Calculated properties

According to DFT-PBEsol, CdHgS2 (P3m1, trigonal) (superlattice with a 2 + 2 repeat) has a cell volume per atom of 25.0 Å³ per atom. According to DFT (r2SCAN), Li2InAlS4 (I-42m) has a cell volume per atom of 21.0 Å³ per atom. At the GFN1-xTB (tight binding) level, pyrite-type SiN2 (+1.5% strain along the [110] axis, no transverse cell relaxation) shows an E_strain of 3.455 meV/atom and a uniaxial tensile stress (negative in compression) of 9.438 GPa. At the DFT (r2SCAN) level, BaGa2S2Te2 (Cccm, orthorhombic) shows a cell volume per atom of 31.7 Å³ per atom. According to DFT-PBEsol, Cd5ZnSe2Te4 (P3m1) has a second-order elastic constant C33 of 76.31 GPa, a second-order elastic constant C44 of 13.48 GPa, a polycrystalline Poisson's ratio ν (Hill average) of 0.346, a longitudinal wave velocity of the polycrystalline aggregate of 3.386 km s⁻¹, a shear sound speed (polycrystalline) of 1.643 km s⁻¹ and an elastic-constant Debye temperature TD of 174.9 K. At the DFT (LDA) level, RbNaS (P4/nmm, tetragonal) (+0.5% uniaxial strain parallel to [001]) shows an E_strain of 0.052 meV/atom and a uniaxial tensile stress (negative in compression) of 0.129 GPa. At the rVV10 level, Sb2S3 (P21/c) shows a cell volume per atom of 26.6 Å³ per atom. As measured, Sb2S3 (Pnma) has a volume of 24.25 Å³/atom (diffraction). At the SevenNet-0 (machine-learned potential) level, Ga3Al2P2Sb3 (R3m, rhombohedral) shows an arithmetic mean of the Voigt and Reuss shear moduli of 19.24 GPa, a Young's modulus (Voigt–Reuss–Hill average) of 51.49 GPa, a second-order elastic constant C11 of 83.21 GPa, a second-order elastic constant C12 of 39.95 GPa, a second-order elastic constant C13 of 34.43 GPa and a second-order elastic constant C33 of 93.53 GPa. At the MN15-L level, Pt2CdAl (P4/mmm, tetragonal) (with the lattice vectors of Pt2CdZn) shows a theoretical bandgap of 0.00 eV. According to optB88-vdW, 3R-niobium(IV) sulfide (+1% biaxial strain parallel to (0001)) has a wavenumber of the lowest-lying optical phonon at the Brillouin zone centre (negative if imaginary) of 201.8 cm⁻¹. According to PET-OMAD-S (machine-learned potential), GaAl3N4 (Pmn21, orthorhombic) has a cell volume per atom of 10.7 Å³ per atom. According to rev-vdW-DF2, InAl3PSb3 (R3m, rhombohedral) has a theoretical bandgap of 0.49 eV.